DFT results

When AgAlI4 (I-4, tetragonal) is calculated with r2SCAN, the volume is 41.3 Å³/atom.
We ran r2SCAN on LaY2H6 (P-62m, hexagonal) and found that its volume is 12.2 Å³/atom.
When MgNiAl5 (P2/m) is calculated with r2SCAN, the volume is 16.1 Å³/atom.
We ran r2SCAN+rVV10 on GeS2 (germanium disulfide) (Cc, monoclinic) and found that its volume is 24.6 Å³/atom. Experiment gives GeS2 (I-42d) a volume of 22.88 Å³/atom (diffraction).
We ran r2SCAN+rVV10 on MgCoS2 (P21/m, monoclinic) and found that its volume is 16.5 Å³/atom.
We ran r2SCAN on CrNi2Ir (Pmma) and found that its volume is 12.0 Å³/atom.
We ran r2SCAN on SrLa3SbSe4 (P21/m) and found that its volume is 30.7 Å³/atom.
We ran r2SCAN+D4 on Bi2ZnTiO6 (bismuth zinc titanate) (P3, trigonal) and found that its volume is 14.4 Å³/atom.